Calculated properties

formula, space group, system, measured, method, volume [Å³ per atom]
Rb2Ca2SbBi, "P4mm, #99", uniaxial strain ε = +3% along [100], -, DFT (r2SCAN), 42.8
CaRh3InGe, "P-6m2, #187", -, -, optB88-vdW, 18.9
Sr2CuZn, "R3m, #160", uniaxial strain ε = +3.6% along [11-20], -, HSEsol, 32.9
Ga2AlAsSb2, "Imm2, #44", -, -, WC, 27.0
Ca2YZn3, "P4/mmm, #123", -, -, MS-B86bl, 24.5
vacancy-ordered double perovskite Cs2HfBr6, Fm-3m, -, -, MS-PBEl, 42.1
CaP2O6, C2/m, -, "CaP2O6 (Cc): volume 12.78 Å³/atom (273 K, diffraction)", optPBE-vdW, 13.6
Zr3Nb5Pd2, "Amm2, #38", -, -, DFT (r2SCAN), 18.6
BaMoO4, P21/m, -, "BaMoO4 (I41/a): volume 16.67 Å³/atom (298 K, diffraction)", mBEEF, 18.0
Ga3AlAs2Sb2, "Pmm2, #25", under biaxial strain of -0.8% in the (100) plane, -, DFT (r2SCAN), 25.5
SrAg2GeSi, "Fmm2, #42", -, -, HSE12s, 21.1
Mg2Pd3Ga, "P-3m1, #164", -, -, PBEsol+SOC, 15.0
RbAgZnSe2, "Cmme, #67", -, -, DFT-PBEsol, 26.9
Cd4SeTe3, Pm, -1.5% biaxial strain in the (001) plane, -, bond-order (force field), 31.8
Ge5Si, "P3m1, #156", uniaxial strain ε = +0.8% along [0001], -, r2SCAN-L, 22.7
RuAgGaAl, F-43m, -, -, OFR2, 14.4
ScAlGe, P-62m, -, -, OFR2, 17.6
HfTiSe2Te2, P2/m, +2% uniaxial strain along [010], -, DFT (LDA), 24.2
TaPt4, I4/m, -, -, HSEsol, 15.1
PtNi2Si4, "R-3m, #166", -, -, mBEEF, 13.3
CaRhSiN, "P4/nmm, #129", -, -, hybrid DFT (HSE06), 15.6
SrO4Br2, "Ccce, #68", -, -, PET-OMAD-S+D3(BJ) (machine-learned potential), 16.2
Mg4IrCu, "I422, #97", -, -, vdW-DF3-opt2, 18.0
V3Zn6Al2Ga, "C2/m, #12", at p = 4 GPa, -, hybrid DFT (HSE06), 13.5